Simulation summary

Ge3Te2Se (P-3m1)
functional: r2SCAN meta-GGA
formation energy: -0.04 eV per atom

Rb2NaInCl6 (Fm-3m)
functional: r2SCAN+rVV10
density: 3.13 g/cm³
energy above competing phases: 7 meV/atom
cohesive energy: 3.32 eV/atom

Pr3CuSi2 (Pnma)
functional: r2SCAN meta-GGA
mean surface energy of the equilibrium shape: 1.01 J/m²
share of the equilibrium shape on its main form of face: 33 %
flatness of the equilibrium shape: 1.11
elongation of the equilibrium shape: 1.18
sphericity of the equilibrium shape: 0.94
formation energy of a 5 nm particle: -0.430 eV per atom

Mo5Ge3 (I4/mcm)
functional: r2SCAN meta-GGA
remark: −1.55 eV and −1.50 eV on other faces
adsorption energy of F by r2SCAN: -1.241 eV

Cu3GeS4 (I-42m)
functional: r2SCAN meta-GGA
density: 4.53 g/cm³
energy above competing phases: -17 meV/atom
cohesive energy: 3.85 eV/atom
states at Fermi level: 0.59 per eV per atom

DyRhIn (P-62m)
functional: r2SCAN+rVV10
volume: 20.6 Å³ per atom
expt.: volume 20.84 Å³/atom (diffraction)

Cd(H2PO3)2·H2O (P-1)
functional: r2SCAN+rVV10
shear modulus: 17 GPa
Young's modulus: 44 GPa

La3TlO (100) (Pm-3m)
functional: r2SCAN+rVV10
surface energy: 1.05 J/m²

Ni4Pb3Si (P21/m)
functional: r2SCAN meta-GGA
density: 10.67 g/cm³
energy above competing phases: 239 meV/atom
cohesive energy: 3.95 eV/atom
states at Fermi level: 0.41 per eV per atom

SrTa4O11 (P6322)
functional: HSE06 hybrid DFT
volume: 13.1 Å³ per atom
expt.: volume 13.05 Å³/atom (295 K, diffraction)

Sc2TeSe2 (010) (Immm)
functional: r2SCAN+rVV10
surface energy: 0.48 J/m²

RbGe3As3 (Pnma)
functional: derived from HSE06, and from the study of doping limits (r2SCAN, against HSE06's band edges)
span between the two doping limits: 0.47 eV

La8Ir24AuGa15 (Cmm2)
functional: r2SCAN meta-GGA
density: 13.58 g/cm³
energy above competing phases: 20 meV/atom
cohesive energy: 5.89 eV/atom
states at Fermi level: 0.60 per eV per atom

Ba2F5 (R-3m)
functional: r2SCAN+rVV10
shear modulus: 29 GPa
Young's modulus: 76 GPa

LiSiF5 (11-2) (P-1)
functional: r2SCAN+rVV10
surface energy: 0.49 J/m²

TaNb4Ga3 (I4/mcm)
functional: r2SCAN meta-GGA
bulk modulus: 179 GPa

AgCr2Te4 (Fd-3m), (311) surface
functional: RPBE
adsorption energy of COOH by RPBE: 0.17 eV
adsorption energy of HCOO by RPBE: -1.03 eV
adsorption energy of COOH less that of HCOO by RPBE: 1.198 eV

SrPt4P6 (C2/c), (101) surface
functional: r2SCAN meta-GGA
remark: may be polar
surface energy: 1.49 J/m²

Al2AsP (112) (P-4m2)
functional: the study of adsorption in HSE06+D4 (starting from r2SCAN's structures)
remark: at this coverage
adsorption energy of H by HSE06+D4: 0.41 eV

SrGe2 (P-3m1), (10-11) surface
functional: r2SCAN+rVV10
work function: 3.45 eV

Sr5Al2F16 (Ccce)
functional: HSE06 hybrid DFT
calculated least direct gap: 9.38 eV

Mg2RhCu3 (10-11) (R-3m)
functional: r2SCAN+rVV10
work function: 3.65 eV

InIBr (C2)
functional: r2SCAN+rVV10
bulk modulus: 12 GPa

Hf2InN (20-21) (P63/mmc)
functional: r2SCAN meta-GGA
surface energy: 1.65 J/m²